| Formula | Space group | Case | Functional | Atomic volume [Å³ per atom] | lab value |
|---|---|---|---|---|---|
| Ca2As | Fm-3m | - | PBE+D3 | 28 | - |
| MgAg₂La intermetallic | #225 | - | DFT (r2SCAN) | 24 | - |
| ZnS | P3m1 | - | Stillinger-Weber (force field) | 20 | ZnS (10-layer polytype, P63mc): volume = 19.76 Å³/atom (diffraction) |
| manganese(II) iodide | #12 | under uniaxial strain of +1.2% in the [010] direction | DFT (LDA) | 31 | - |